First-principles data

4H-ZnS (P63mc)
functional: PET-OMat-S (machine-learned potential)
mean atomic volume: 20.2 Å^3/atom
observed: volume = 19.81 Å³/atom (4-layer polytype, diffraction)

Au2In3Sb (R3m), +1% biaxial strain in the (0001) plane
functional: GGA-PBE
mean atomic volume: 25.7 Å^3/atom

InCd₃ (Pm3̄m)
functional: r²SCAN
mean atomic volume: 22.7 Å^3/atom

ordered SnS₀.₅Se₀.₅ (Amm2)
functional: rev-vdW-DF2
mean atomic volume: 25.5 Å^3/atom

CuMgN (F4̄3m)
functional: PET-OMat-S (machine-learned potential)
mean atomic volume: 11.3 Å^3/atom

AlIn₂P₃ (P3m1)
functional: GFN1-xTB (tight binding)
mean atomic volume: 24.6 Å^3/atom

SnSi2Ge3 (P3m1), +0.8% uniaxial strain along [1-100]
functional: GGA-PBEsol
mean atomic volume: 23.8 Å^3/atom

Ti₂N₂FBr (Pmm2)
functional: SevenNet-0+D3(BJ) (machine-learned potential)
mean atomic volume: 14.6 Å^3/atom

AlPtW₆ (Pm3̄), +0.5% isotropic strain within the (001) plane
functional: GGA-PBE
mean atomic volume: 15.9 Å^3/atom

MoW₂Si₆ (C222), +2.4% strain applied along the [100] axis
functional: r²SCAN
mean atomic volume: 13.6 Å^3/atom

tetragonal rutile SnO₂, +1.5% isotropic strain within the (001) plane
functional: DFT-LDA
mean atomic volume: 12.0 Å^3/atom
observed: unstrained SnO2 (P42/mnm): volume = 11.91 Å³/atom (diffraction)

MgIrSb2 (R3m)
functional: PET-OMat-S (machine-learned potential)
mean atomic volume: 29.7 Å^3/atom

Ni₂Ir₂SiGe₃ (Pm), at 4 GPa
functional: GGA-PBEsol
mean atomic volume: 13.7 Å^3/atom

Sn7C (Cm)
functional: r²SCAN
mean atomic volume: 29.7 Å^3/atom

ZrFe₂SrO₆ (P4/mmm)
functional: SevenNet-0 (machine-learned potential)
mean atomic volume: 11.6 Å^3/atom

GaInNAs (P3m1), -1.2% strain applied along the [112̄0] axis
functional: MACE-MPA-0 (machine-learned potential)
mean atomic volume: 19.7 Å^3/atom

InGa2As2Sb (Imm2)
functional: r2SCAN+rVV10
mean atomic volume: 26.2 Å^3/atom

SnNi₄Nb (F4̄3m)
functional: GGA-PBEsol
mean atomic volume: 12.8 Å^3/atom

CsCl-type AgMg
functional: PBE+D3
mean atomic volume: 18.7 Å^3/atom
observed: volume = 18.16 Å³/atom (diffraction)

SnZrSr₂O₆ (I4/m)
functional: DFT-LDA
mean atomic volume: 13.2 Å^3/atom

Ag₃Ca₃PAs₂ (P6̄), +1.2% isotropic strain within the (0001) plane
functional: r2SCAN+D3(BJ)-ATM
mean atomic volume: 20.9 Å^3/atom

AlGaNP (Cm), -1.6% isotropic strain within the (001) plane
functional: GGA-PBEsol
mean atomic volume: 14.8 Å^3/atom

Co₈NbTa₂Ti (P3m1)
functional: SevenNet-l3i5 (machine-learned potential)
mean atomic volume: 12.6 Å^3/atom

GaBP2 (P3m1)
functional: PBE+D3(BJ)
mean atomic volume: 15.8 Å^3/atom